Computed values

We ran PET-OMat-S (machine-learned potential) on CoCu<sub>6</sub>Ni in R3m and found that its cell volume per atom is 12 Å3/atom.
We ran MACE-MPA-0 (machine-learned potential) on CGe<sub>3</sub>Si<sub>2</sub> in I-4m2 and found that its cell volume per atom is 18 Å3/atom.
When geikielite (magnesium titanate) is calculated with rigid-ion Morse (force field), the cell volume per atom is 11 Å3/atom. When MgTiO3 (R-3) is measured, the volume is 10.25 Å³/atom (diffraction).
We ran r2SCAN meta-GGA on TiO2-II in Pbcn and found that its cell volume per atom is 10 Å3/atom. When TiO2 (P42/mnm) is measured, the volume is 10.39 Å³/atom (diffraction).
When BeCd<sub>2</sub>Hg<sub>2</sub>S<sub>5</sub> in P1 is calculated with r2SCAN meta-GGA, the cell volume per atom is 23 Å3/atom.
We ran GFN1-xTB (tight binding) on AsGa<sub>3</sub>InP<sub>3</sub> in Pm and found that its cell volume per atom is 23 Å3/atom.
When MgS<sub>3</sub>Se<sub>2</sub>Zn<sub>4</sub> in I-4m2 is calculated with PET-OMat-S (machine-learned potential), the cell volume per atom is 22 Å3/atom.
When NbWMo2Si2Ge6 in Imm2 is calculated with r2SCAN-L, the cell volume per atom is 15 Å3/atom.